[Tersoff (force field)] Ge7Si (Amm2), sheared by +4.5% between the [001] and [100] axes (remark: without LO-TO splitting): highest optical phonon frequency at Γ = 428 cm-1
[DFT (PBEsol)] BaAl2HfO6 (I-42m), on the lattice of SrAl2HfO6: nearest-neighbor distance averaged over all atoms = 1.978 angstrom, mean Ba-site bond distance (CN = 20) = 2.867 angstrom
[DFT (PBEsol)] Ba3SrSn4O12 (Pmm2), +1.2% [100] uniaxial strain: lattice parameter a = 5.873 angstrom, b-axis lattice constant = 8.167 angstrom, unit-cell parameter c = 5.811 angstrom, ρ = 6.950 g/cm^3, nearest-neighbor distance averaged over all atoms = 2.186 angstrom, min. Sr–1NN distance = 2.600 angstrom
[DFT (PBEsol)] CsRbOs4O12 (I-4m2): calculated energy band gap = 0.00 eV
[WC] Cr4GaAlC2 (P-6m2), biaxially strained by -1% in the (0001) plane: density of states N(E) averaged over approximately EF ± 0.2 eV = 0.823 states/eV per atom
[SevenNet-l3i5 (machine-learned potential)] Sn2TiN2O (I4/mmm): elastic stiffness c11 = 156.1 GPa, elastic stiffness c12 = 12.80 GPa, elastic stiffness c13 = 24.32 GPa, elastic stiffness c33 = 59.83 GPa, elastic stiffness c44 = -31.13 GPa
[PET-OMAD-S (machine-learned potential)] Li2SrTa2S7 (I4/mmm), at 2 GPa: average volume per atom = 18.8 Å³/atom
[PET-OMat-S (machine-learned potential)] CuAl5 (R-3c): formation energy from the elements = 0.01 eV atom⁻¹
[Tersoff (force field)] zincblende SiGe, biaxially strained by -0.75% in the (001) plane: strain-induced change in total energy = 1.157 meV per atom, mean in-plane stress σ∥ (positive = tensile) = -1.170 GPa
[PBE+D3(BJ)] InTaCl8 (P2), +1.5% biaxial strain in the (010) plane: average volume per atom = 28.3 Å³/atom
[LAK] Fe3Si (Pm-3m): net magnetic moment μ = 2.01 μB per atom; vs experiment: Fe3Si (DO3, Fm-3m): saturation moment per atom 1.2 μB (extrapolated to 0 K)
[PBE0@PBE] rocksalt magnesium oxide, at 6 GPa: calculated Eg^dir = 7.680 eV; vs experiment: MgO (rocksalt, Fm-3m) at ambient pressure: band gap 7.77 eV (300 K)
[MACE-MPA-0 (machine-learned potential)] MgZnAl4Te8 (F-43m): formation energy from the elements = -0.47 eV atom⁻¹
[MACE-MPA-0 (machine-learned potential)] RhO2 (Fm-3m): formation energy from the elements = -0.65 eV atom⁻¹; vs experiment: RhO2 (P42/mnm): formation enthalpy -244.9 kJ/mol (powder, 298.15 K, solid-state EMF cell)
[DFT (PBEsol)] ScInGa2O6 (R3), biaxially strained by +1.5% in the (0001) plane: electron effective mass = 0.28 m₀
[DFT (PBEsol)] NaZn2 (P6/mmm): average volume per atom = 17.9 Å³/atom
[r2SCAN meta-GGA] Ru5Pt3 (P-6m2), (0001) in-plane biaxial strain of +2%, no out-of-plane cell relaxation: nearest-neighbor distance averaged over all atoms = 2.678 angstrom, min. Ru–1NN distance = 2.610 angstrom, longest Ru bond length in the first coordination shell = 2.780 angstrom
[DFT (PBE)] MnCoPd (P3m1): average volume per atom = 13.6 Å³/atom
[PET-MAD-S 1.6 (machine-learned potential)] Ta4AlTe4Se4 (F-43m) (remark: without LO-TO splitting): highest optical phonon frequency at Γ = 323 cm-1
[PET-OMat-S (machine-learned potential)] Ag (Fm-3m): average volume per atom = 17.9 Å³/atom; vs experiment: volume 17.05 Å³/atom (293 K, diffraction)
[DFT (PBEsol)] InSi2TaO8 (I-4m2): electron effective mass = 1.37 m₀
[GFN1-xTB (tight binding)] Ti3CN2 (P-3m1), biaxially strained by +0.5% in the (0001) plane: lowest q = 0 optical phonon frequency ν_opt (minus sign if imaginary) = 119.4 cm-1
[HSE06@PBE] MgZnO2 (R-3m): calculated energy band gap = 4.46 eV; vs experiment: MgZnO2 (alloy, P63mc): band gap 4.5 eV (film)
[optB88-vdW] Sr2TiSnO6 (I4/m): average volume per atom = 12.8 Å³/atom